| Crystal | Symmetry | Case | observed | Theory | Result |
|---|---|---|---|---|---|
| TaW2MoP4 | P-6m2 | - | - | DFT-r2SCAN | lattice parameter a 3.253 angstrom; cell parameter along the c axis 12.89 angstrom; density 10.81 g cm⁻³; mean NN distance 2.465 angstrom |
| Ba2InO3F | P4/nmm | (001) biaxial strain, ε = -2% | - | DFT-r2SCAN | lattice parameter a 4.094 angstrom; cell parameter along the c axis 14.20 angstrom; density 6.369 g cm⁻³; mean NN distance 2.339 angstrom; smallest first-neighbour distance of fluorine 2.720 angstrom; longest F–X distance (X = first-shell neighbor) 3.152 angstrom |
| KMgBi | P4/nmm | - | a = 4.881, c = 8.382 Å | DFT-r2SCAN | lattice parameter a 4.904 angstrom; cell parameter along the c axis 8.398 angstrom; density 4.480 g cm⁻³; mean NN distance 3.220 angstrom; smallest first-neighbour distance of potassium 3.673 angstrom; longest K–X distance (X = first-shell neighbor) 3.821 angstrom |
| RbNaPtF6 | P312 | - | - | DFT-HSE06 | lattice parameter a 5.757 angstrom; cell parameter along the c axis 5.914 angstrom; density 4.085 g cm⁻³; mean NN distance 2.080 angstrom |
| NaLiAu2Pb2Te4 | P2 | uniaxially strained by -1% along [100] | - | DFT-HSE06 | lattice parameter a 7.722 angstrom; b-axis lattice constant 4.981 angstrom; cell parameter along the c axis 8.211 angstrom; density 7.196 g cm⁻³; mean NN distance 2.792 angstrom; smallest first-neighbour distance of tellurium 2.587 angstrom |
| magnesium germanium arsenide | I-42d | under 3 GPa pressure | - | DFT-HSE06 | lattice parameter a 5.892 angstrom; cell parameter along the c axis 10.88 angstrom; density 4.338 g cm⁻³; mean NN distance 2.448 angstrom; smallest first-neighbour distance of magnesium 2.576 angstrom; longest Mg–X distance (X = first-shell neighbor) 2.576 angstrom |
| Ge3Si2C | Imm2 | - | - | DFT-r2SCAN | lattice parameter a 3.688 angstrom; b-axis lattice constant 11.01 angstrom; cell parameter along the c axis 5.206 angstrom; density 4.495 g cm⁻³; mean NN distance 2.089 angstrom; mean interatomic distance between germanium and its 2 nearest neighbouring atoms 2.287 angstrom |
| ordered Si0.25Ge0.75O2 | P-4 | - | - | DFT-HSE06 | lattice parameter a 5.059 angstrom; cell parameter along the c axis 7.559 angstrom; density 3.210 g cm⁻³; mean NN distance 1.688 angstrom; smallest first-neighbour distance of silicon 1.622 angstrom; longest Si–X distance (X = first-shell neighbor) 1.622 angstrom |
| GaSeF | R3m | under 6 GPa pressure | - | HSE06+D3 | lattice parameter a 3.716 angstrom; cell parameter along the c axis 14.06 angstrom; density 4.969 g cm⁻³; mean NN distance 1.965 angstrom; average distance from the Se site to its 3 nearest neighbors 2.369 angstrom |
| MgSeO4 | I-4 | -0.75% biaxial strain in the (001) plane | - | DFT-r2SCAN | lattice parameter a 5.327 angstrom; cell parameter along the c axis 7.776 angstrom; density 2.518 g cm⁻³; mean NN distance 1.687 angstrom; smallest first-neighbour distance of oxygen 1.637 angstrom; longest O–X distance (X = first-shell neighbor) 1.637 angstrom |
| Na2HgSe2 | I4/mmm | (001) biaxial strain, ε = -1.6% | - | DFT-r2SCAN | lattice parameter a 4.176 angstrom; cell parameter along the c axis 16.41 angstrom; density 4.694 g cm⁻³; mean NN distance 2.646 angstrom; smallest first-neighbour distance of sodium 2.967 angstrom; longest Na–X distance (X = first-shell neighbor) 3.049 angstrom |
| ilmenite sodium niobium oxide | - | - | a = 5.335, c = 15.611 Å (diffraction); NaNbO3 (Pbcm): density = 4.57 g/cm³ (theoretical (X-ray) density) | DFT-r2SCAN | lattice parameter a 5.342 angstrom; cell parameter along the c axis 15.54 angstrom; density 4.251 g cm⁻³; mean NN distance 1.983 angstrom; smallest first-neighbour distance of oxygen 1.890 angstrom; longest O–X distance (X = first-shell neighbor) 1.890 angstrom |
| Sr2CdI6 | P-31m | under 4.5 GPa pressure | - | HSE06+D3 | lattice parameter a 7.514 angstrom; cell parameter along the c axis 6.546 angstrom; density 5.442 g cm⁻³; mean NN distance 3.013 angstrom; smallest first-neighbour distance of cadmium 2.974 angstrom; longest Cd–X distance (X = first-shell neighbor) 2.974 angstrom |
| SnGeSeTe | R3m | under 1 GPa pressure | - | DFT-r2SCAN | lattice parameter a 4.187 angstrom; cell parameter along the c axis 21.62 angstrom; density 6.039 g cm⁻³; mean NN distance 2.824 angstrom; smallest first-neighbour distance of germanium 2.828 angstrom; longest Ge–X distance (X = first-shell neighbor) 3.108 angstrom |
| InGa3PAs3 | P3m1 | - | - | DFT-r2SCAN | lattice parameter a 4.030 angstrom; cell parameter along the c axis 13.36 angstrom; density 5.123 g cm⁻³; mean NN distance 2.465 angstrom |
| Fe3Co4Ge | P4/mmm | under 8 GPa pressure | - | DFT-r2SCAN | lattice parameter a 3.978 angstrom; cell parameter along the c axis 5.632 angstrom; density 8.865 g cm⁻³; mean NN distance 2.431 angstrom |
| Pb2TiNbO6 | P4/mmm | (001) biaxial strain, ε = +1% | - | DFT-r2SCAN | lattice parameter a 4.042 angstrom; cell parameter along the c axis 7.942 angstrom; density 8.335 g cm⁻³; mean NN distance 2.145 angstrom; smallest first-neighbour distance of niobium 2.004 angstrom; longest Nb–X distance (X = first-shell neighbor) 2.021 angstrom |
| CuZn2GaS4 | I-42m | - | a = 5.363, c = 10.587 Å (299 K, diffraction) | DFT-r2SCAN | lattice parameter a 5.357 angstrom; cell parameter along the c axis 10.63 angstrom; density 4.270 g cm⁻³; mean NN distance 2.302 angstrom |
| In7N2P4As | R3m | - | - | DFT-r2SCAN | lattice parameter a 4.014 angstrom; cell parameter along the c axis 69.38 angstrom; density 5.304 g cm⁻³; mean NN distance 2.398 angstrom; smallest first-neighbour distance of phosphorus 2.502 angstrom; longest P–X distance (X = first-shell neighbor) 2.551 angstrom |
| zirconium monotelluride | P4/nmm | (001) biaxial strain, ε = -2.4% | - | r2SCAN+D3(BJ) | lattice parameter a 3.686 angstrom; cell parameter along the c axis 7.174 angstrom; density 7.458 g cm⁻³; mean NN distance 2.905 angstrom; smallest first-neighbour distance of zirconium 2.905 angstrom; longest Zr–X distance (X = first-shell neighbor) 3.163 angstrom |
| Cu3Au-type Pt3Sn | - | (111) biaxial strain, ε = -0.5% | unstrained Pt3Sn (ordered Cu3Au type, Pm-3m): a = 3.993 Å | DFT-r2SCAN | lattice parameter a 4.019 angstrom; density 18.01 g cm⁻³; mean NN distance 2.832 angstrom; smallest first-neighbour distance of platinum 2.832 angstrom; longest Pt–X distance (X = first-shell neighbor) 2.851 angstrom; strain component in the direction normal to (111) 0.518 % |
| MgCu2GeTe4 | I-42m | - | - | DFT-r2SCAN | lattice parameter a 6.168 angstrom; cell parameter along the c axis 11.96 angstrom; density 5.359 g cm⁻³; mean NN distance 2.611 angstrom; smallest first-neighbour distance of tellurium 2.573 angstrom; longest Te–X distance (X = first-shell neighbor) 2.808 angstrom |
| KScO2 | R3m | - | KScO2 (α-NaFeO2 type, R-3m): density = 3.46 g/cm³ (powder) | DFT-r2SCAN | lattice parameter a 3.210 angstrom; cell parameter along the c axis 18.57 angstrom; density 3.489 g cm⁻³; mean NN distance 2.285 angstrom |
| Zr4PdAu | P4/mmm | - | - | DFT-r2SCAN | lattice parameter a 3.315 angstrom; cell parameter along the c axis 11.24 angstrom; density 8.983 g cm⁻³; mean NN distance 2.942 angstrom |
| BeZnTe2 | Pmc2_1 | - | - | DFT-r2SCAN | lattice parameter a 4.139 angstrom; b-axis lattice constant 7.201 angstrom; cell parameter along the c axis 6.843 angstrom; density 5.367 g cm⁻³; mean NN distance 2.501 angstrom |
| Ti4SnN2O | P-6m2 | - | - | DFT-r2SCAN | lattice parameter a 3.063 angstrom; cell parameter along the c axis 11.83 angstrom; density 6.119 g cm⁻³; mean NN distance 2.205 angstrom |
| SrCuAgGeS3Se | P1 | - | - | DFT-PBEsol | lattice parameter a 6.045 angstrom; b-axis lattice constant 6.067 angstrom; cell parameter along the c axis 6.072 angstrom; density 4.965 g cm⁻³; mean NN distance 2.385 angstrom; smallest first-neighbour distance of copper 2.223 angstrom |
| Rb2PbCd2Se4 | C2/m | uniaxially strained by +3% along [010] | - | DFT-r2SCAN | lattice parameter a 16.51 angstrom; b-axis lattice constant 4.535 angstrom; cell parameter along the c axis 8.158 angstrom; density 5.295 g cm⁻³; mean NN distance 2.895 angstrom; smallest first-neighbour distance of cadmium 2.584 angstrom |
| hcp calcium | - | - | a = 3.98, c = 6.52 Å (β, hcp); Ca (α fcc, Fm-3m): density = 1550 kg/m³ (298 K) | DFT-PBEsol | lattice parameter a 3.848 angstrom; cell parameter along the c axis 6.359 angstrom; density 1.632 g cm⁻³; mean NN distance 3.848 angstrom; mean interatomic distance between calcium and its 12 nearest neighbouring atoms 3.863 angstrom |
| defect chalcopyrite cobalt thiogallate | - | - | a = 5.254, c = 10.393 Å (α) | DFT-r2SCAN | lattice parameter a 5.274 angstrom; cell parameter along the c axis 10.40 angstrom; density 3.748 g cm⁻³; mean NN distance 2.287 angstrom |
| PdSnSe4 | C2/m | - | - | r2SCAN+D3(BJ) | lattice parameter a 11.60 angstrom; b-axis lattice constant 3.781 angstrom; cell parameter along the c axis 6.476 angstrom; density 6.437 g cm⁻³; mean NN distance 2.553 angstrom; angle β between the conventional lattice vectors a and c 100.7 degrees |
| Cu2MgSiO4 | C2/m | - | - | DFT-r2SCAN | lattice parameter a 11.32 angstrom; b-axis lattice constant 2.830 angstrom; cell parameter along the c axis 5.099 angstrom; density 4.993 g cm⁻³; mean NN distance 1.831 angstrom; angle β between the conventional lattice vectors a and c 97.74 degrees |